Calculated properties

(100)-oriented ordered Si0.5Ge0.5 surface (I-4m2, no. 119), 7.9 Å layer with hydrogen surface passivation | DFT (PBEsol) | electron affinity: 3.5 eV
(010)-oriented CdHgZnS3 surface (Imm2, no. 44), 4.0 Å slab | PBE+D3(BJ) | electron affinity: 3.6 eV
(10-10)-oriented wurtzite InAs surface, 14.9 Å slab | DFT (PBE) | electron affinity: 4.4 eV [expt.: InAs (F-43m): electron affinity = 4.9 eV]
(110)-oriented GaP surface, 3.9 Å slab | DFT (r2SCAN) | electron affinity: 3.7 eV [expt.: electron affinity = 3.74 eV ((110) face, photoemission ionisation energy less the band gap)]